DFT results

At the LDA level, aluminum nitride (AlN) in P63/mmc, hexagonal shows a hole mass (harmonic mean over directions) of 1.881 m_e.
At the PBE+D2 level, a two-dimensional crystal of TiMnCl6 (in-plane εxx = εyy = +2.4%) shows an ionization potential of 6.4 eV.
At the PET-MAD-S 1.6 (machine-learned potential) level, ZrHfN2 in P-6m2, hexagonal ((0001)-plane biaxial strain: -1.5%) shows an energy relative to the unstrained cell of 8.604 meV/atom and a mean in-plane stress, positive in tension of -7.971 GPa.
At the GGA-PBE level, Mn3HgTe4 in P-3m1, trigonal shows a volume of 26 Å³ per atom.
According to HSE03, TiSiO4 in P2 has a calculated smallest direct gap of 5.216 eV.
At the MACE-MPA-0 (machine-learned potential) level, Ta2LiNaSe6 in R3, rhombohedral (remark: without LO-TO splitting) shows a highest zone-center phonon frequency of 259 cm⁻¹.
At the mBJ level, HfAl2SrO6 in I-42m, tetragonal (at the lattice parameters of BaAl2HfO6) shows a mean electron effective mass of 1.25 electron masses.
At the PET-OMat-S (machine-learned potential) level, Ir4GeSi in P-6m2, hexagonal shows a lowest optical phonon at the zone centre (negative if imaginary) of -117.2 cm⁻¹.
At the GGA-PBEsol level, antimony telluride (Sb2Te3) in C2/c, monoclinic shows a volume of 31 Å³ per atom. When Sb2Te3 (R-3m) is measured, the volume is 31.24 Å³/atom (diffraction).
According to PBEsol+D3, Sn2PbSi in R3m has a density of states within about 0.2 eV of the Fermi level of 0.124 states/eV per atom.
According to SevenNet-l3i5 (machine-learned potential), Cu in Fm-3m has a volume of 12 Å³ per atom. In the lab, it shows a volume of 11.50 Å³/atom (diffraction).
At the GGA-PBE level, HfGeSi4N8 in Pm, monoclinic (remark: without LO-TO splitting) shows a highest zone-center phonon frequency of 1043 cm⁻¹.
At the WC level, TiSiC2 in P3m1 (+3.6% biaxial strain in the (0001) plane, other dimensions held) shows a calculated smallest direct gap of 1.256 eV.
According to PW91, PtPdF8 in C2 has a calculated smallest direct gap of 0.734 eV.
According to GW (G0W0@PBE), HfZrS4 in P2/m has a calculated band gap of 1.5 eV.
At the GGA-PBE level, LuVAg in Fmm2 shows a density of states within about 0.4 eV of the Fermi level of 0.756 states/eV per atom and a largest spin moment on one atom of 2.123 μB.
According to HSE, BaTi2HfO6 in R32 has a net magnetic moment of 0.2 μB per atom.
According to PET-MAD-S 1.6 (machine-learned potential), Zr2Pb2N3Cl3 in Pmm2, orthorhombic (remark: doubtful: it relaxed to a cell whose proportions differ from the given one's by over 8%) has a volume of 20 Å³ per atom.
According to PBE+D3(BJ), CdCl2-type nickel chloride (P = 4.5 GPa) (remark: without LO-TO splitting) has a highest zone-center phonon frequency of 293 cm⁻¹.
According to Tersoff (force field), alpha-gallium nitride ((0001)-plane biaxial strain: +1.5%) (remark: without LO-TO splitting) has a highest zone-center phonon frequency of 770 cm⁻¹. When unstrained GaN (P63mc) is measured, the highest zone-centre phonon is 692 cm⁻¹ (300 K, inelastic x-ray scattering).
According to LDA, H4SnN2F2 in C2/m, monoclinic (shear strain of +2.25% between the [001] and [010] directions) has a mean electron effective mass of 0.39 electron masses.
At the r²SCAN level, W4GaS8 in F-43m (+1.5% biaxial strain in the (001) plane) (remark: doubtful: the average over energy may be far from the value at the Fermi level itself, and can even change the other way) shows a density of states within about 0.4 eV of the Fermi level of 0.371 states/eV per atom.
At the LAK level, rock-salt aluminum arsenide in Fm-3m, cubic shows a volume of 18 Å³ per atom. As measured, AlAs (F-43m) has a volume of 22.67 Å³/atom (diffraction).
At the GGA-PBEsol level, ScAlPAs in Pmn21 (remark: doubtful) shows a shear modulus (Hill average) of 17.80 GPa, a Young's modulus (Hill average) of 49.02 GPa, a Poisson's ratio (Hill average) of 0.377, a longitudinal speed of sound in a polycrystal of 5.209 km/s, a transverse speed of sound in a polycrystal of 2.313 km/s and an elastic Debye temperature of 276.5 K.
According to GGA-PBEsol, a two-dimensional crystal of BiSbTe3 has a mean electron effective mass of 0.09 electron masses.
At the GGA-PBEsol level, Ti2PtAl5 in P2 shows a density of states within about 0.2 eV of the Fermi level of 0.567 states/eV per atom.
At the GGA-PBEsol level, ZnMgO2 in P3m1, trigonal ((0001)-plane biaxial strain: -3%) (remark: without LO-TO splitting) shows a highest zone-center phonon frequency of 562 cm⁻¹.
At the GGA-PBE level, ScRbF4 in P4/mbm, tetragonal (at the lattice parameters of RbAlF4) shows a lowest optical phonon at the zone centre (negative if imaginary) of -125.1 cm⁻¹, a mean electronic relative permittivity of 2.391, a long-wavelength refractive index (mean over directions) of 1.546 and a birefringence (extraordinary less ordinary index) of 0.013.
At the PBE+D3(BJ) level, ReMo2WS8 in P3m1, trigonal shows a density of states within about 0.4 eV of the Fermi level of 0.254 states/eV per atom, a spin polarisation near the Fermi level of 11.08 % and a largest spin moment on one atom of 0.246 μB.
According to PBE+D3(BJ), VInP2Br2 in P-6m2, hexagonal ((0001)-plane biaxial strain: +1%) has a volume of 23 Å³ per atom.
According to r²SCAN, AlB3N4 in Imm2, orthorhombic has a mean electron effective mass of 0.72 electron masses.
At the optB86b-vdW level, Pb3Sn2Si3 in P3m1, trigonal shows a density of states within about 0.2 eV of the Fermi level of 0.451 states/eV per atom.